DFT results

Formula & Symmetry & System & Theory & Remark & Average volume per atom [Å³ per atom] & measured \\
\hline
tetragonal Ba2SSe & P4/mmm & - & PBEsol & - & 33.6 & - \\
monoclinic SrVP2O8 & C2/m & - & r2SCAN & - & 12.7 & - \\
Ba2IrZnO6 & Fm-3m & at 3 GPa & AM05+U & not the ground state & 12.5 & - \\
tetragonal MgSO4 & I41/amd & - & r2SCAN & - & 10.1 & MgSO4 (Pnma): volume = 11.30 Å³/atom (4 K, diffraction) \\
Sc4CS2 & Cmmm & - & optB88-vdW & - & 18.4 & - \\
monoclinic nickel palladium silver oxide NiPdAg2O4 & P2/m & +1% equibiaxial strain in (001) & r2SCAN & - & 12.7 & - \\
hexagonal zinc telluride ZnTe & P63/mmc & - & LDA & - & 22.5 & ZnTe (F-43m): volume = 28.08 Å³/atom (diffraction) \\
monoclinic intermetallic TiTa & P21/m & - & r2SCAN & - & 17.6 & - \\
CaYPt4Zn2 & P-6m2 & - & optB88-vdW & - & 19.0 & - \\
trigonal LaMnSbO6 & P312 & -1% equibiaxial strain in (10-10) & PBEsol & - & 12.9 & - \\
orthorhombic intermetallic BaSr & Cmmm & - & r2SCAN & - & 59.9 & - \\
LaOs2Al2B & P4/mmm & - & LDA & - & 16.2 & - \\
monoclinic intermetallic ZrTiNb4Mo6 & C2/m & - & PET-OMat-S (machine-learned potential) & - & 17.0 & - \\
tetragonal Au4In2Sn3BiSb2 & I-42m & - & PBEsol & - & 25.2 & - \\
trigonal barium calcium phosphide BaCa2P2 & P-3m1 & - & PBEsol & - & 29.9 & - \\
orthorhombic BeZn4SeTe4 & Imm2 & +0.5% equibiaxial strain in (100) & r2SCAN & - & 26.3 & - \\